DFT results

At the DFT-PBEsol level, the Co-Pd-Ni compound Co2PdNi2 (R-3m) (+2% biaxial strain in (0001), no Poisson relaxation) shows a net magnetic moment μ of 1.03 μB per atom.
At the BLYP level, MnZnSe2 (P3m1) (-0.8% biaxial strain in the (11-20) plane) shows a net magnetic moment μ of 1.25 μB per atom.
According to DFT-PBEsol, the hafnium vanadium oxide HfVO4 (Pc) ((010) in-plane biaxial strain of -0.75%) has a net magnetic moment μ of 0.17 μB per atom.
At the DFT (LDA) level, V6AuSi (Pm-3) shows a net magnetic moment μ of 0.00 μB per atom.
According to rSCAN, the europium titanium oxide EuTiO3 (Pm-3m) has a net magnetic moment μ of 1.39 μB per atom. Measurements on EuTiO3 (I4/mcm) find a saturation moment per atom of 1.386 μB (powder, in a saturating field, 1.3 K, saturation magnetisation above 1.4 T).
At the DFT (r2SCAN) level, the rubidium silver iron fluoride RbAg3Fe4F12 (Pm) shows a net magnetic moment μ of 0.00 μB per atom.
At the rev-vdW-DF2 level, the iron chloride FeCl2 (C2/m) (+3% biaxial strain in (001), no Poisson relaxation) (remark: not the ground state) shows a net magnetic moment μ of 0.00 μB per atom. In the lab, unstrained FeCl2 (R-3m) shows a saturation moment per atom of 1.467 μB (single crystal, in a saturating field, 4.2 K, saturation magnetisation above the metamagnetic transition).
According to DFT-PBE, the strontium ruthenium niobium oxide Sr2RuNbO6 (I4/m) has a net magnetic moment μ of 0.08 μB per atom.
At the DFT-PBEsol level, the hafnium chromium carbide HfCrC (P3m1) (constrained to the HfMoC lattice) shows a net magnetic moment μ of 0.35 μB per atom.
At the DFT (LDA) level, Li6CoPb2 (P-62m) shows a net magnetic moment μ of 0.11 μB per atom.
According to rev-vdW-DF2, Pt2S3Se3V (P3m1) has a net magnetic moment μ of 0.12 μB per atom.
At the PBE+U level, the barium vanadium iridium oxide Ba3V2IrO9 (P6_3/mmc) shows a net magnetic moment μ of 0.00 μB per atom.
According to DFT (r2SCAN), the lithium chromium osmium oxide Li2Cr3OsO8 (R3m) has a net magnetic moment μ of 0.00 μB per atom.
According to DFT-PBEsol, Mn2Ni3Zn (P4/mmm) (remark: doubtful) has a net magnetic moment μ of 1.44 μB per atom.
At the LAK level, the molybdenum vanadium sulfide MoVS4 (P-3m1) shows a net magnetic moment μ of 0.16 μB per atom.
According to hybrid DFT (HSE06), the cadmium manganese telluride CdMn2Te3 (P3m1) (-1% strain applied along the [0001] axis) has a net magnetic moment μ of 0.00 μB per atom.
At the PBE+U level, the lithium titanium vanadium oxide Li2Ti2VO7 (P2_1/m) shows a net magnetic moment μ of 0.08 μB per atom.
At the DFT-PBE level, Cs6MnSb3 (P21/m) shows a net magnetic moment μ of 0.40 μB per atom.
According to DFT (r2SCAN), the Mn-Au-Pd-Ni compound Mn2AuPdNi4 (Pmmm) has a net magnetic moment μ of 1.31 μB per atom.
At the DFT-PBE level, the zirconium cobalt germanide Zr4Co7Ge6 (Im-3m) shows a net magnetic moment μ of 0.00 μB per atom.
According to DFT-PBE, Li2VCrO4 (C2/m) (+3% uniaxial strain along [001], other dimensions held) has a net magnetic moment μ of 0.00 μB per atom.
At the DFT (r2SCAN) level, K2NiF4-type MnO4Sr2 (-2% strain applied along the [110] axis) shows a net magnetic moment μ of 0.00 μB per atom.
According to DFT-PBE, MoS2Se2V (P3m1) has a net magnetic moment μ of 0.13 μB per atom.
At the DFT-PBE level, cubic F6MnZr shows a net magnetic moment μ of 0.62 μB per atom.
According to DFT-PBEsol, the chromium titanium hafnium nitride CrTi2HfN4 (P2/m) has a net magnetic moment μ of 0.19 μB per atom.
According to DFT-PBE, the Ti-Ir-Co-Ni compound TiIrCoNi (Pmmm) has a net magnetic moment μ of 0.28 μB per atom.
According to WC, InGaTiAs3 (P3m1) has a net magnetic moment μ of 0.16 μB per atom.
According to WC, the vanadium niobium carbide VNbC2 (P-6m2) has a net magnetic moment μ of 0.14 μB per atom.
According to DFT-PBEsol, the Co-Pd-Ni compound CoPd3Ni2 (C2/m) (-1.5% strain applied along the [001] axis) has a net magnetic moment μ of 0.72 μB per atom.
According to LDA (VWN), the Y-Ni-Bi compound YNiBi (F-43m) (constrained to the YPtBi lattice) has a net magnetic moment μ of 0.00 μB per atom.
According to DFT (LDA), a two-dimensional (2D) nanosheet of C2N2NiS2 has a net magnetic moment μ of 0.23 μB per atom.
At the PBE+U level, the Eu-Re-Fe compound EuRe6Fe6 (Immm) shows a net magnetic moment μ of 0.39 μB per atom.